DFT results

LAK predicts that CdMn2ZrO6 (R3) has a largest spin moment on one atom of 4.420 μB. r2SCAN predicts that wurtzite BeO (P63mc) (remark: without LO-TO splitting) has a highest zone-center phonon frequency of 897 cm-1. In experiments on it, the highest zone-centre phonon is 1097 cm⁻¹ (bromellite, Raman). WC predicts that SrCd3O4 (Pm-3m) has a density of states within about 0.2 eV of the Fermi level of 0.149 states/eV per atom. PBEsol predicts that RuPb2 (I4/mcm) has a volume of 21.3 Å³/atom. HSE06 gives Co2NiAl (P4/mmm) (at 6 GPa) (remark: without LO-TO splitting) a highest zone-center phonon frequency of 354 cm-1. r2SCAN predicts that MgYSc2O (P4/mmm) has a resistivity times mean free path, ρλ (along c) of 18.61 10⁻¹⁶ Ω m². r2SCAN+D3(BJ) predicts that HfZrIr2As2 (P-4m2) has a volume of 18.8 Å³/atom. SevenNet-0 (machine-learned potential) gives MnNiO2 (Cmmm) a volume of 10.5 Å³/atom. rigid-ion Morse (force field) gives gahnite (zinc aluminate) (under uniaxial strain of -1.5% in the [111] direction) a volume of 9.3 Å³/atom. In the lab, unstrained ZnAl2O4 (Fd-3m) shows a volume of 9.46 Å³/atom (diffraction). HSE06 gives BaSrTiSe4 (P21/m) a density of 4.558 g/cm³, a mean distance to the nearest neighbour of 2.606 Å, a lattice constant a of 7.125 Å, a lattice constant b of 7.067 Å, a lattice constant c of 8.963 Å and a β of the conventional cell of 108.1 °. r2SCAN gives Ag6Au2TeSe3 (R3) a formation energy of -0.10 eV/atom. HSE06+D3(BJ) gives TeSe2 (C2) (-1.5% biaxial strain in the (010) plane) a computed smallest direct gap of 1.359 eV.